Computed values

Compound & Symmetry & expt. & Functional & Result \\
\hline
Ni4ZnGa & Amm2 & - & r²SCAN & mass per unit volume 9.09 g/cm³; decomposition energy (negative if stable) 43 meV/atom; cohesive energy (E$_{coh}$) 4.05 eV per atom; density of states at the Fermi level 0.65 per eV per atom \\
NiSiN2 & I212121 & - & r²SCAN linear response & θ$_{CW}$ (linear response) -568 K \\
LiBeB & P2$_1$/m, monoclinic & - & GGA-PBE & mass per unit volume 1.42 g/cm³; decomposition energy (negative if stable) -20 meV/atom; cohesive energy (E$_{coh}$) 3.99 eV per atom; density of states at the Fermi level 0.11 per eV per atom \\
CsTlY$_2$Te$_4$ & R$\bar{3}$m, rhombohedral & - & HSE & calculated minimum vertical gap between the valence and conduction bands 2.41 eV \\
BaSiF$_6$ (barium hexafluorosilicate) & R$\bar{3}$m, rhombohedral & - & r²SCAN & G 29 GPa; Young modulus 75 GPa \\
ordered LiSr$_{0.5}$Ca$_{0.5}$F$_3$ & R32, rhombohedral & - & HSE & calculated minimum vertical gap between the valence and conduction bands 9.53 eV; mass per unit volume 3.75 g/cm³ \\
Ba$_2$Ag$_2$BeS$_4$ & Fddd, orthorhombic & - & r²SCAN+rVV10 & net magnetization 0.00 μB/atom \\
wurtz-stannite Li$_2$CdSnS$_4$ & - & - & an optimally tuned hybrid (PBE-based, with a spin-orbit correction) & calculated band gap indirectness (E$_{dir}$ − E$_g$) from the optimally tuned hybrid 0.00 eV \\
bcc tellurium hexafluoride & - & - & HSE & calculated minimum vertical gap between the valence and conduction bands 7.39 eV \\
Y$_2$Te$_3$ (yttrium(III) telluride) & C2/m, monoclinic & - & r²SCAN+rVV10 & mass per unit volume 5.42 g/cm³; decomposition energy (negative if stable) 136 meV/atom; cohesive energy (E$_{coh}$) 4.79 eV per atom \\
MgP$_4$ (magnesium tetraphosphide) & P2$_1$/c, monoclinic & - & AFQMC on cohesion (against r²SCAN) & AFQMC correction to the cohesive energy 0.08 eV per atom \\
shandite-type Co$_3$In$_2$S$_2$ & - & volume = 15.93 Å³/atom (diffraction) & r²SCAN & cell volume per atom 15.9 Å³ per atom \\